Computed values

Al₈Se₇S [Cm] was studied in PBE+D3(BJ), where its volume per atom equals 24.1 A^3/atom. AuNiSn₂ [P3̄m1] (at the lattice parameters of PdNiSn₂) was studied in revTPSS, where its computed bandgap energy equals 0.00 eV. Co₂PI [P6̄m2] was studied in PET-OMat-S (machine-learned potential), where its volume per atom equals 15.9 A^3/atom. Ni₃TeO₆ (nickel orthotellurate) [R3] (+2% (0001) biaxial strain) was studied in PBEsol, where its unit-cell edge length a equals 5.170 Å, its unit cell dimension c equals 13.46 Å, its theoretical density equals 6.394 g/cc, its average nearest-neighbor distance equals 2.006 Å, its distance from nickel to the closest atom in its first coordination shell equals 2.014 Å and its d_max from Ni to its first coordination shell equals 2.131 Å. Experimentally, unstrained Ni3TeO6 (trigonal (rhombohedral lattice), corundum-related, R3) has a = 5.11, c = 13.74 Å (300 K, hexagonal setting, X-ray diffraction). bcc cobalt was studied in EAM (force field) (remark: doubtful: the cell is unstable against strain in DFT), where its bulk modulus B_0 equals 203 GPa. Experimentally, Co (hexagonal, P63/mmc) has a bulk modulus of 190.1 GPa (single crystal, from elastic constants). Ba5SrMn6O18 [P-6m2] was studied in r2SCAN, where its magnetization M equals 0.00 μB per atom. FePt2Cu [P4/mmm] was studied in PBEsol, where its magnetization M equals 0.99 μB per atom. Hf₃Ta₂Nb₂N₇ [R3m] was studied in PET-OMAD-S (machine-learned potential), where its Voigt–Reuss–Hill shear modulus equals 140.1 GPa, its Hill-averaged Young's modulus equals 359.6 GPa, its elastic stiffness constant C11 equals 446.8 GPa, its elastic stiffness constant C12 equals 147.2 GPa, its elastic stiffness constant C13 equals 227.4 GPa and its elastic stiffness constant C33 equals 389.9 GPa. KNa₂NiF₅ [P4/mbm] was studied in PBE+U, where its magnetization M equals 0.22 μB per atom. Sr2TiNbS6 [P4/mmm] was studied in PBE (remark: doubtful), where its average DOS within approximately ±0.2 eV of the Fermi level equals 0.229 states/eV per atom. Within PBEsol, CuIn₂ [Immm] is found to have a volume per atom of 19.9 A^3/atom. SiGe [I4̄m2] was studied in PBEsol, where its heat of formation equals 0.02 eV atom⁻¹. Within rSCAN, Ge₃Sn₃N₈ [P6̄] (remark: doubtful) is found to have a hole effective mass m_h* harmonically averaged over directions of 1.891 mₑ. Within PBEsol, Zn₃SSeTe [P3m1] is found to have an elastic stiffness constant C13 of 37.05 GPa, an elastic stiffness constant C33 of 116.8 GPa, an elastic stiffness constant C44 of 23.89 GPa, an isotropic Poisson ratio (VRH) of 0.304, an isotropic aggregate V_P of 4.354 km/s and an aggregate shear-wave velocity V_S of 2.312 km/s. Within MACE-MPA-0 (machine-learned potential), HfZrCN [P2₁/m] is found to have a volume per atom of 12.3 A^3/atom. theta-aluminium oxide (+1% uniaxial strain parallel to [010]) was studied in PBEsol, where its strain energy equals 0.975 meV per atom and its uniaxial stress (+ tensile, − compressive) equals 3.273 GPa. Within PBEsol, hcp magnesium metal ((0001) plane strained biaxially by +2%, remaining dimensions unchanged) is found to have a lowest Γ-point phonon frequency excluding acoustic modes (imaginary reported as negative) of 129.4 cm⁻¹. Within PET-OMat-S (machine-learned potential), Co₃Ag₃Sn₂ [Pmm2] (+1% (100) biaxial strain) is found to have a strain energy of 0.805 meV per atom and a mean in-plane stress σ_∥ (positive = tensile) of 0.764 GPa. Pb₂SnTiO₆ [P2₁/c] (-1.5% (001) biaxial strain) was studied in PBEsol, where its volume per atom equals 12.5 A^3/atom. Within PBE, TiSiO4 [Cmmm] (+1% uniaxial strain along [001]) (remark: doubtful) is found to have a relative permittivity ε_r (electronic contribution, averaged over directions) of 5.755. Within PBEsol+D3, Mg2ZnO3 [P-3m1] (+1% biaxial strain in the (11-20) plane) is found to have a hole effective mass m_h* harmonically averaged over directions of 1.065 mₑ. Within PET-OMat-S (machine-learned potential), W₃Ni [Pm3̄m] is found to have a lowest Γ-point phonon frequency excluding acoustic modes (imaginary reported as negative) of 138.1 cm⁻¹. Ta₆GeSi [Pm3̄] was studied in MACE-MPA-0 (machine-learned potential), where its heat of formation equals -0.28 eV atom⁻¹. HfNiSi2 [Pmn21] (-0.75% uniaxial strain along [100]) was studied in MACE-MPA-0 (machine-learned potential), where its strain energy equals 0.396 meV per atom and its uniaxial stress (+ tensile, − compressive) equals -1.251 GPa.